Calculated properties

* Ni6AgS8 [R-3], neutral S interstitial, 30-atom cell, from the pure elements: MACE-MPA-0 (machine-learned potential) defect formation enthalpy ΔH_f 1.3 eV
* RbKAgP [No. 38], neutral antisite P on the Ag sublattice, pure-element reservoirs, 32-atom supercell: optPBE-vdW (remark: doubtful: it includes the strain energy of another functional's geometry) defect formation enthalpy ΔH_f 0.8 eV
* Zr3C2N(10-10) surface [No. 164], film thickness 11.4 Å: HSE06 computed bandgap energy 0.0 eV
* Ta2O5 [No. 65], Ta-site Na, 1/8 substitution: PBEsol (remark: doubtful) substitutional energy 12.3 eV
* TlGeVCl6 [No. 149]: WC highest spin moment of any atom 1.981 Bohr magnetons
* Mo2Se3Te [No. 12], isolated sheet, 2L: r²SCAN+D3(BJ) harmonic mean of the directional hole effective masses 1.115 m_e
* BiNbO4 [No. 2], Bi-site Ag (6-fold site), 1/4 substitution: HSE06 unit-cell parameter a 5.469 Å, lattice constant b 7.935 Å, cell length c 7.652 Å, average nearest-neighbor distance at the 6-coordinate dopant site 2.287 Å, relative change in volume per atom -2.182 %
* MgZrPd [P31m], Ta substituting for Zr, 1 in 9: r²SCAN DOS within ~0.4 eV of E_F 0.809 states/eV per atom
* PtCuGa4 [P4/mmm]: SevenNet-l3i5 (machine-learned potential) atomic volume 17 Å^3/atom
* CuFeSb [No. 160]: WC DOS within ~0.4 eV of E_F 0.640 states/eV per atom, degree of spin polarisation around E_F -15.02 %, highest spin moment of any atom 2.529 Bohr magnetons; vs expt.: CuFeSb (P4/nmm): ordered moment = 1.5 μB (for Fe, neutron powder diffraction)
* Cu8Zn4Si4TeSe15 [P1]: r²SCANh computed largest energy gap near the Fermi level 1.592 eV, computed energy separation between the highest filled and lowest empty states 1.592 eV
* Mn2PdPtTe8 [No. 12]: r²SCAN computed bandgap energy 0.0 eV
* SrPdZnGa2 [I-4m2], (100) surface, 8.7 Å film: r²SCAN work function Φ 3.7 eV
* LaSc5Zn4 [No. 123]: PBEsol atomic volume 20 Å^3/atom
* Fe2SSe [No. 99]: PBEsol+DMFT largest paramagnetic-state d-shell local moment at long times 0.465 Bohr magnetons, largest instantaneous d-shell magnetic moment 1.923 Bohr magnetons
* LiCd2AlSe4 [No. 82], Al-site Pb, 1/5 substitution: DD-r²SCANH computed energy separation between the highest filled and lowest empty states 1.055 eV, net spin magnetic moment per cell 1 Bohr magnetons, highest spin moment of any atom 0.154 Bohr magnetons